Calculated properties

Calculations on rock-salt GaN (-0.8% uniaxial deformation along [111]) with HSE06@PBE yield a calculated band gap of 1.44 eV. When unstrained GaN (hexagonal) is measured, the band gap is 3.4 eV (298 K, direct, approximate).
With PBEsol0, we obtain for cubic Li3Bi (space group Fm-3m) (-1.5% uniaxial strain along [111]) a calculated smallest direct gap of 2.277 eV.
With DFT (PBEsol), we obtain for an atomically thin sheet of Mg<sub>4</sub>I<sub>5</sub>Br<sub>3</sub> (in-plane ε<sub>xx</sub> = ε<sub>yy</sub> = +4.5%) a calculated band gap of 3.76 eV.
With PET-MAD-S 1.6 (machine-learned potential), we obtain for TaVN2 (space group P3m1) a formation energy of -1.13 eV/atom.
Calculations on NaMgAs (sodium magnesium arsenide) (space group P4/nmm) with r2SCAN meta-GGA yield a volume of 22.9 Å³/atom. When it is measured, the volume is 23.26 Å³/atom (diffraction).
With optB88-vdW, we obtain for SiSn (space group P6<sub>3</sub>mc) ((0001)-plane biaxial strain: +0.5%) a volume of 28.8 Å³/atom.
With PBE+U, we obtain for monoclinic FePO<sub>4</sub> (space group P2<sub>1</sub>/c) a formation energy of -2.34 eV/atom. When FePO4 (heterosite, Pnma) is measured, the formation enthalpy is -299.6 kcal/mol, or -2.165 eV/atom.
Calculations on SrPtZn (space group Ima2) (+1.6% biaxial strain in the (001) plane, other dimensions held) with SevenNet-l3i5 (machine-learned potential) yield an energy relative to the unstrained cell of 4.681 meV/atom and a mean in-plane stress, positive in tension of 1.990 GPa.
With DFT (PBEsol), we obtain for half-Heusler SnPdTi (space group F-43m) (remark: doubtful) a mean electronic relative permittivity of 23.22 and a long-wavelength refractive index (mean over directions) of 4.819.
Calculations on RhCo<sub>5</sub>Al<sub>6</sub> intermetallic (space group P4/mmm) with DFT (PBE) yield a calculated band gap of 0.00 eV.
Calculations on TaCo<sub>3</sub> intermetallic (space group R-3m) (under an applied pressure of 10 GPa) with EAM (force field) yield a volume of 11.8 Å³/atom. Measurements on TaCo3 (R-3m) at ambient pressure find a volume of 12.21 Å³/atom (diffraction).
Calculations on K<sub>2</sub>VNbO<sub>6</sub> (potassium vanadium niobium oxide) (space group P4/mmm) with DFT (PBEsol) yield a formation energy of -2.41 eV/atom.
Calculations on CdK<sub>2</sub>Se<sub>2</sub>O<sub>6</sub> (space group R-3m) with HSE06@PBE yield a calculated band gap of 5.47 eV. Experimentally, CdK2Se2O6 (R-3m) has a band gap of 4.77 eV (powder, UV-vis diffuse reflectance).
Calculations on ZrMoO4 (space group P21) with PET-OMAD-S (machine-learned potential) yield a bulk modulus of 196 GPa.
With DFT (PBEsol), we obtain for La2ScTa (space group Pmm2) a volume of 25.5 Å³/atom.
Calculations on orthorhombic Mo<sub>2</sub>C (under an applied pressure of 5 GPa) with DFT (PBE) yield a density of states within about 0.4 eV of the Fermi level of 0.578 states/eV per atom.